Calculated properties

We ran PET-OMat-S+D3(BJ) (machine-learned potential) on Bi2S2Se [R-3m] and found that its formation energy per atom is -0.4 eV per atom. We ran WC on Sr2SnGeP4 [I-4] and found that its formation energy per atom is -0.6 eV per atom. When Hf5Mn4Co [P4/mmm] is calculated with HSE06 (remark: doubtful: it relaxed to a cell whose proportions differ from the given one's by over 8%), the formation energy per atom is 0.1 eV per atom. When CaGe2S3 [P-3m1] is calculated with HSE06, the formation energy per atom is -0.8 eV per atom. We ran optB88-vdW on Pb2Sn2MgCdS6 [C2] (remark: doubtful: it includes the strain energy of another functional's geometry) and found that its formation energy per atom is -0.9 eV per atom. When Zr2Ru3PdSi2Ge [Amm2] is calculated with r²SCAN, the formation energy per atom is -0.7 eV per atom. We ran optB88-vdW on MgSc3O [Cmcm] (remark: doubtful: it includes the strain energy of another functional's geometry) and found that its formation energy per atom is -1.3 eV per atom. When W2Cu5Pt7Au2 [I-42m] is calculated with MS1 (remark: doubtful: it includes the strain energy of another functional's geometry), the formation energy per atom is -0.1 eV per atom. When Mn2Au10AlIn [I4/mmm] (spins ferromagnetic) is calculated with BEEF-vdW (remark: doubtful: it relaxed to a cell whose proportions differ from the given one's by over 8%), the formation energy per atom is -0.1 eV per atom. When Ni3Sn [Fm-3m] is calculated with r²SCAN, the formation energy per atom is -0.1 eV per atom. Experiment gives Ni3Sn (P63/mmc) a formation enthalpy of -93.8 kJ/mol. We ran HSE06 on SrAuBi [P4/nmm] (remark: doubtful: it includes the strain energy of another functional's geometry) and found that its formation energy per atom is -0.7 eV per atom. We ran r²SCAN+rVV10 on WS3 (tungsten trisulfide) [P-1] (remark: doubtful: it includes the strain energy of another functional's geometry) and found that its formation energy per atom is -0.5 eV per atom.